Simulation summary

| formula | space group | system | method | remark | result | experimental value |
|---|---|---|---|---|---|---|
| SrNbF6 | Fm-3m | - | r2SCAN | the magnetic order is undecided | net magnetic moment 0.00 μB per atom | - |
| Na2Ni3MnO8 | C2/m | - | r2SCAN | - | largest atomic moment 2.47 μB; magnetisation 0.37 T; lead of parallel spins over the best other order 76 meV per magnetic atom | - |
| Tl3SbS3 | R3m | - | r2SCANh | - | theoretical least direct gap 2.29 eV; theoretical band gap with spin-orbit coupling 2.05 eV; density 6.74 g/cm³; energy above competing phases -11 meV/atom | band gap = 1.8 eV |
| K2CuP | Cmcm | - | HSE06 | - | theoretical least direct gap 2.01 eV | - |
| KCu3Te2 | C2/m | - | HSE06 | - | theoretical band gap 1.10 eV | - |
| LiBO2 | Pna21 | - | evGW0 from r2SCAN | - | least direct gap by evGW0 12.32 eV | LiBO2 (P21/c): optical gap = 7.56 eV (vacuum-UV transmission cutoff) |
| Ti2Nb2Cu3 | P6/mmm | - | PBEsol | - | net magnetic moment 0.00 μB per atom | - |
| V4C2N | C2 | compare: mixture | PBEsol | - | volume in PBEsol 9.63 Å³ per atom; formation energy in PBEsol -0.821 eV per atom | - |
| CaFe(CO3)2 | R-3 | - | HSE06 | - | band gap by HSE06 3.94 eV | - |
| Tl2MgNiCl6 | P-3m1 | - | r2SCAN+rVV10 | - | largest atomic moment 1.55 μB; magnetisation 0.00 T; lead of parallel spins over the best other order -108 meV per magnetic atom | - |
| K2CuCl3F | Amm2 | - | r2SCAN+rVV10 | - | density 2.59 g/cm³; energy above competing phases 52 meV/atom; cohesive energy 3.41 eV/atom | - |
| SiHF3 | P21/c | - | r2SCAN+D4 | - | density 2.08 g/cm³; energy above competing phases 0 meV/atom | - |
| ThMn2Ge2 | I4/mmm | double counting: fixed, kelvin: 600 | PBEsol+DMFT at 600 K with a fixed double counting | - | magnetic ions' share of the states at the poorer edge of the gap by DMFT, taken as 0 if there is no gap or a wide band sets it 0.0 % | - |
| Sr2CrMoO5 | I4mm | - | r2SCAN | - | largest atomic moment 2.30 μB; magnetisation 0.00 T; size of the spin polarisation at Fermi level 0.0 %; lead of parallel spins over the best other order -35 meV per magnetic atom | - |
| TlBa4Cu3O8 | I4/mmm | - | r2SCANh | - | volume 16.6 Å³ per atom | - |
| Sc2CBi | P6_3/mmc | - | r2SCAN | - | net magnetic moment 0.00 μB per atom | - |